Computed values

1. orthorhombic NaCuF3 (Pbam): r2SCAN net spin moment 0.00 μB per atom
2. tetragonal Cu2ZnGeS4 (P-42m): r2SCAN computed energy band gap 0.00 eV; vs observed: Cu2ZnGeS4 (wurtz-stannite, Pmn21): band gap = 2.07 eV (indirect, E parallel to a, extrapolated to 0 K, polarised optical absorption)
3. tetragonal ScGaTa2O8 (P-4m2): HSE06 computed Eg (direct) 4.33 eV, ρ_calc 6.63 g/cc, energy relative to competing phases 41 meV per atom
4. LiCaNi4 (R-3m), no spin: r2SCAN V/N 13.5 Å³ per atom
5. tetragonal Ba5Zn2ON4 (I4/mmm): r2SCAN enthalpy of formation -0.96 eV atom⁻¹
6. Be3H4Cl2 (P1): HSE06 computed Eg (direct) 6.72 eV, ρ_calc 1.45 g/cc
7. Ti8O11 (Cm): r2SCAN+U maximum magnetic moment on an individual atom 0.95 Bohr magnetons, μ0M 0.00 T, unsigned degree of spin polarisation at EF 100 %
8. monoclinic Fe3CrO6 (Pc): HSE06 electronic band gap at the HSE06 level 3.23 eV
9. rhombohedral Zr4N3 (R-3m): r2SCAN enthalpy of formation -1.70 eV atom⁻¹
10. alpha-TiNBr: HSE06 computed energy band gap 1.57 eV
11. tetragonal ordered Sr0.5Ca0.5O (I4_1/amd): r2SCAN+rVV10 net spin moment 0.00 μB per atom
12. hexagonal LuBr2F (P6_3/mmc): HSE06 computed Eg (direct) 5.24 eV
13. monoclinic CsKRuO4 (C2): r2SCAN V/N 20.3 Å³ per atom
14. alpha-PbF2: HSE06 computed Eg (direct) 5.83 eV; vs observed: PbF2 (Fm-3m): band gap = 5.84 eV (298 K, reflectance)
15. tetragonal ordered ScIn0.5Ga0.5 (P4/mmm): r2SCAN V/N 20.4 Å³ per atom
16. rhombohedral AcCoO3 (R-3c): r2SCAN ρ_calc 9.28 g/cc, E_coh 5.88 eV atom⁻¹, total density of states (TDOS) at EF 0.087 per eV per atom